| Compound | Symmetry | Case | lab value | Theory | Average volume per atom [Å³ per atom] |
|---|---|---|---|---|---|
| Ga₂NP | P-6m2 | - | - | rVV10 | 20.8 |
| Li₂VFeS₄ | C2/m | - | - | PBEsol | 14.2 |
| GaAl₂ | P-3m1 | - | - | PBEsol | 16.7 |
| SnSSe | P-3m1 | - | - | r2SCAN+rVV10 | 24.6 |
| cobalt(II) metaphosphate (CoP₂O₆) | C2/c | - | - | PBEsol | 11.2 |
| hexagonal lanthanum sesquioxide | P-3m1 | - | La2O3 (Ia-3): volume 18.62 Å³/atom (diffraction) | LAK | 17.0 |
| ordered Hf₀.₅Zr₀.₅C | R-3m | P = 5 GPa | - | SevenNet-l3i5 (machine-learned potential) | 12.6 |
| CsPtFeF₅ | Imma | - | - | PBE+U | 17.9 |